DFT results

formula & space group & system & method & remark & result & experimental value \\
\hline
trigonal Ta4Nb5 & P-3m1 & - & rSCAN & - & density of states within about 0.2 eV of the Fermi energy 1.359 states/eV per atom & - \\
monoclinic Mg2ScPd2 & C2/m & +1.6% uniaxial strain along [001] & HSE & doubtful: the k-mesh, or the interpolation on it, may be too coarse & density of states within about 0.2 eV of the Fermi energy 0.348 states/eV per atom & - \\
cubic Ni3Ag & Pm-3m & - & GGA-PBEsol & - & density of states within about 0.2 eV of the Fermi energy 1.433 states/eV per atom; Fermi velocity averaged over the Fermi surface 2.375 10⁵ m/s; spin polarisation near the Fermi level -68.94 %; Hill-averaged shear modulus G_H 79.39 GPa; aggregate Young's modulus Y (VRH) 209.0 GPa; elastic constant C11 252.2 GPa & - \\
tetragonal LaGa6Pd & P4/mmm & - & GGA-PBEsol & doubtful & density of states within about 0.2 eV of the Fermi energy 0.299 states/eV per atom & - \\
HfZrNi2 & Amm2 & - & HSE & - & density of states within about 0.2 eV of the Fermi energy 0.434 states/eV per atom; Fermi velocity averaged over the Fermi surface 4.117 10⁵ m/s & - \\
cubic Mn3Ge & Fm-3m & - & DFT-LDA & - & density of states within about 0.2 eV of the Fermi energy 0.976 states/eV per atom; Fermi velocity averaged over the Fermi surface 2.154 10⁵ m/s; spin polarisation near the Fermi level 23.65 %; maximum atom-resolved spin moment 3.088 μ_B & Mn3Ge (P63/mmc): ordered moment 2.2 μB (for Mn, give or take 0.1, at 10 K, by polarised neutron diffraction, on a single crystal) \\
trigonal Ta2W7 & P-3m1 & - & optB88-vdW & - & density of states within about 0.2 eV of the Fermi energy 0.366 states/eV per atom & - \\
trigonal LaAu2AgAl2 & P-3m1 & on the lattice of SrAu2AgAl2 & GGA-PBEsol & - & density of states within about 0.2 eV of the Fermi energy 0.523 states/eV per atom; isotropically averaged Drude plasma energy 4.963 eV; intraband plasma energy for polarisation parallel to the basal plane 5.628 eV; intraband plasma energy for polarisation parallel to the c axis 3.249 eV; directionally averaged resistivity–mean free path product 13.37 10⁻¹⁶ Ω m²; ρ_0λ within the basal plane 10.72 10⁻¹⁶ Ω m² & - \\
hexagonal CaAuAl & P-62m & on the lattice of CaCuAl & GGA-PBEsol & - & density of states within about 0.2 eV of the Fermi energy 0.569 states/eV per atom & - \\
cubic Y6InSnC2 & Fm-3m & on the lattice of Y6SnGeC2 & HSE & - & density of states within about 0.2 eV of the Fermi energy 0.254 states/eV per atom & - \\
rhombohedral MgB & R-3m & - & rev-vdW-DF2 & - & density of states within about 0.2 eV of the Fermi energy 0.225 states/eV per atom; Fermi velocity averaged over the Fermi surface 7.621 10⁵ m/s & - \\
hexagonal Zr2CSb & P6_3/mmc & - & TM & - & density of states within about 0.2 eV of the Fermi energy 0.493 states/eV per atom & - \\
hexagonal lithium monoboride (LiB) & P6_3/mmc & - & HSEsol & - & density of states within about 0.2 eV of the Fermi energy 0.127 states/eV per atom & - \\
trigonal Pt3SeS3Te2 & P3m1 & -1.2% biaxial strain in the (0001) plane & HSE06+D3(BJ) & - & density of states within about 0.2 eV of the Fermi energy 0.245 states/eV per atom; total energy per atom referenced to zero strain 3.697 meV/atom; average in-plane stress (tensile positive) -2.693 GPa & - \\
tetragonal Ni3Ge & I4/mmm & - & HISS & - & density of states within about 0.2 eV of the Fermi energy 0.317 states/eV per atom; Fermi velocity averaged over the Fermi surface 7.599 10⁵ m/s & - \\
cubic ZnRh2In & Fm-3m & - & DFT-LDA & - & density of states within about 0.2 eV of the Fermi energy 0.310 states/eV per atom; Fermi velocity averaged over the Fermi surface 6.873 10⁵ m/s & - \\